First-principles data

DFT-PBE run on WCrB2 [#38], biaxial ε_∥ = -1.2%, (100) plane finished: average DOS within approximately ±0.2 eV of the Fermi level = 0.526 states/eV per atom, mean Fermi speed = 4.433 10⁵ m/s
DFT-PBEsol run on ScLi [#129], ordered P4/nmm structure with 17% unlike-atom pairs finished: lattice parameter a = 3.164 Å, c = 17.58 Å, D_calc = 1.959 g/cm3, average nearest-neighbour interatomic distance = 3.085 Å
DFT-PBE run on VHf2N3 [#164] (remark: doubtful) finished: average DOS within approximately ±0.2 eV of the Fermi level = 0.490 states/eV per atom
LAK run on V3MnLi2O8 [#160] (remark: doubtful: it includes the strain energy of another functional's geometry) finished: enthalpy of formation = -2.58 eV per atom
DFT-PBEsol run on Cr4FeCuS8 [#216] (remark: not the ground state) finished: magnetic moment per atom = 1.05 μB per atom; vs measured: Fe0.5Cu0.5Cr2S4 (alloy, F-43m): saturation moment per atom = 0.4571 μB (4 K, SQUID magnetometry)
DFT-PBE run on MnP-type NiSi, at 8 GPa finished: average DOS within approximately ±0.2 eV of the Fermi level = 0.254 states/eV per atom
r2SCAN+rVV10 run on MgCdGe2O4 [P4mm] finished: D_calc = 5.437 g/cm3, average nearest-neighbour interatomic distance = 2.052 Å, lattice parameter a = 3.835 Å, c = 7.182 Å, Ge-site bond length averaged over the 4 nearest neighbours = 2.134 Å
PBE0@PBE run on PtK2SeS [#47], ε_biax = -2.4% in the (001) plane, all other strains zero finished: calculated minimum direct band gap = 3.392 eV
PBEsol+D3(BJ) run on Bi2Te2S [R-3m], +1.2% biaxial strain in the (0001) plane finished: softest optical mode frequency at q = 0 (negative if unstable) = 46.01 1/cm
TPSS run on La2ScAlO6 [P4/mmm], at 6 GPa finished: calculated minimum direct band gap = 3.018 eV
PET-MAD-S 1.6 (machine-learned potential) run on TaMoC2 [P4/mmm] finished: softest optical mode frequency at q = 0 (negative if unstable) = -133.5 1/cm
PBE+U run on NiCuAs2O7 [#4] finished: calculated k-mesh bandgap (can be wider than the actual bandgap, values under 0.1 eV given as 0) = 0.60 eV
optB88-vdW run on AlGaO3 [#8], ε_biax = +2% in the (001) plane, all other strains zero finished: calculated VBM–CBM gap = 2.96 eV; vs measured: AlGaO3 (alloy, R-3c): band gap = 6.45 eV (film, XPS energy-loss onset)
r2SCAN+D3(BJ) run on Ga4In4SSe7 [#6], -1.2% [010] uniaxial strain finished: lattice parameter a = 6.698 Å, cell length b = 3.813 Å, c = 16.56 Å, D_calc = 5.194 g/cm3, average nearest-neighbour interatomic distance = 2.527 Å, shortest In nearest-neighbour distance = 2.602 Å
DFT-PBE run on InScNP [P3m1], +2.25% biaxial strain in the (0001) plane finished: strain energy per atom = 9.827 meV per atom, average in-plane stress (tensile positive) = 3.507 GPa
MACE-MPA-0 (machine-learned potential) run on NiPt [Imm2] finished: average volume per atom = 13.5 Å³/atom
GW (G0W0 from PBEsol) run on AlN [#216], biaxial ε_∥ = +2.25%, (111) plane finished: calculated minimum direct band gap = 5.200 eV; vs measured: AlN (F-43m): smallest direct gap = 5.93 eV (film, spectroscopic ellipsometry)
DFT (r2SCAN) run on LuF3 [#164], -3.6% [0001] uniaxial strain finished: strain energy per atom = 20.27 meV per atom, stress along the uniaxial loading direction (positive for tension) = -13.84 GPa
PET-OMat-S (machine-learned potential) run on V3NbO8 [#65] finished: incompressibility = 216 GPa
DFT (r2SCAN) run on In12CuAg2Au [#25], at 2 GPa finished: average volume per atom = 23.6 Å³/atom
AM05 run on Y2Ca2CAs2 [#187] finished: calculated VBM–CBM gap = 0.00 eV
DFT-PBEsol run on Cd2SSe [P-4m2], +4.5% biaxial strain in the (001) plane, other dimensions held finished: average in-plane stress (tensile positive) = 4.416 GPa
DFT-PBE run on SnSiO4 [R-3m], on the lattice of GeSiO4 finished: average nearest-neighbour interatomic distance = 1.605 Å, Sn-site bond length averaged over the 4 nearest neighbours = 1.808 Å
DFT-PBE run on Pt2Al3 [P-3m1], at 10 GPa finished: average DOS within approximately ±0.2 eV of the Fermi level = 0.166 states/eV per atom
DFT (r2SCAN) run on Ba2SbNbTe6 [#164], at 3 GPa finished: average volume per atom = 32.9 Å³/atom
PET-OMAD-S (machine-learned potential) run on Sn3PtS7Se [R3m] finished: average volume per atom = 22.8 Å³/atom
DFT-PBE run on FeTiP [#62] finished: enthalpy of formation = -1.08 eV per atom
PET-OMat-S (machine-learned potential) run on Al2NP [P3m1], -4.5% biaxial strain in the (0001) plane, other dimensions held finished: strain energy per atom = 48.71 meV per atom, average in-plane stress (tensile positive) = -12.59 GPa
DFT-PBEsol run on ZrGeSi [#22] finished: average DOS within approximately ±0.2 eV of the Fermi level = 0.329 states/eV per atom
RPBE run on NiCo4Fe5 [#65], biaxial ε_∥ = +0.8%, (001) plane finished: magnetic moment per atom = 2.15 μB per atom; vs measured: unstrained NiCo4Fe5 (alloy, Im-3m): saturation moment per atom = 2.126 μB (300 K, VSM saturation at room temperature)
PET-OMat-S (machine-learned potential) run on ordered NiSi0.75Ge0.25 [#6] finished: enthalpy of formation = -0.42 eV per atom
DFT (r2SCAN) run on BaPbHf2O6 [P4/mmm], +1.8% shear strain between [100] and [001] finished: strain energy per atom = 1.261 meV per atom, τ = 1.569 GPa